First-principles data

With revPBE, we obtain for R8 Ge (R-3) a DOS near EF (about ±0.2 eV) of 0.147 states/eV per atom.
Calculations on simple cubic bismuth with rSCAN yield a DOS near EF (about ±0.2 eV) of 0.541 states/eV per atom.
Calculations on MoTiN (I-4m2, no. 119) ((001)-plane biaxial strain: -1.6%) with PBE yield a DOS near EF (about ±0.2 eV) of 0.598 states/eV per atom, a strain energy per atom of 9.186 meV per atom and an avg. in-plane stress (+ = tension) of -7.391 GPa.
Calculations on ordered Ti0.5Hf0.5Si (Pmm2, no. 25) (at the lattice parameters of TiTaSi2) with PBE yield a DOS near EF (about ±0.2 eV) of 0.559 states/eV per atom and a mean Fermi velocity ⟨vF⟩ of 4.037 10⁵ m/s.
Calculations on Hf3Zr4Sn (Pmm2) (+4.5% uniaxial strain along [001]) with PBE yield a DOS near EF (about ±0.2 eV) of 1.008 states/eV per atom, a strain energy per atom of 14.78 meV per atom and a uniaxial stress (tension positive) of 4.394 GPa.
Calculations on ordered Sn0.5Ge0.5 (R-3m, no. 166) (uniaxially strained by +2.25% along [11-20], zero transverse strain) with PBE+rVV10L yield a DOS near EF (about ±0.2 eV) of 0.071 states/eV per atom.
With LAK, we obtain for RuMoWTa (F-43m, no. 216) a DOS near EF (about ±0.2 eV) of 0.615 states/eV per atom and a mean Fermi velocity ⟨vF⟩ of 4.316 10⁵ m/s.
Calculations on Sb (Pm-3m) with WC (remark: doubtful) yield a DOS near EF (about ±0.2 eV) of 0.479 states/eV per atom.
Calculations on HfSTe (P3m1, no. 156) (-2% uniaxial strain parallel to [11-20]) with r2SCAN yield a DOS near EF (about ±0.2 eV) of 0.195 states/eV per atom and a mean Fermi velocity ⟨vF⟩ of 3.909 10⁵ m/s.
Calculations on NbTi4N5 (Immm, no. 71) with rSCAN yield a DOS near EF (about ±0.2 eV) of 0.425 states/eV per atom.
With PBEsol, we obtain for AlNb (C2/m, no. 12) a DOS near EF (about ±0.2 eV) of 0.634 states/eV per atom.
Calculations on MnZn3 (Pm-3m, no. 221) (at the lattice parameters of Ni3Mn) with LDA yield a DOS near EF (about ±0.2 eV) of 0.319 states/eV per atom, a mean Fermi velocity ⟨vF⟩ of 4.549 10⁵ m/s, a near-EF spin polarization of -1.70 % and a maximum site-projected spin moment of 1.352 μ_B. Measurements on unstrained MnZn3 (α) find an ordered moment of 2.5 μB (for Mn, neutron diffraction).
Calculations on V4CN3 (Pmmm, no. 47) with PBE yield a DOS near EF (about ±0.2 eV) of 0.746 states/eV per atom.
With LDA, we obtain for Co4N (P-43m) a DOS near EF (about ±0.2 eV) of 1.130 states/eV per atom, a near-EF spin polarization of -29.31 % and a maximum site-projected spin moment of 1.035 μ_B. Experiment gives Co4N (Pm-3m) an ordered moment of 1.48 μB (film, for Co, 300 K, XMCD).
Calculations on Nb2Ag2O3Se3 (R3, no. 146) (at 8 gigapascals) with PBE yield a DOS near EF (about ±0.2 eV) of 0.328 states/eV per atom.
With RPBE+U, we obtain for NbHfO4 (R-3m, no. 166) (at the lattice parameters of HfTiO4) a DOS near EF (about ±0.2 eV) of 1.016 states/eV per atom.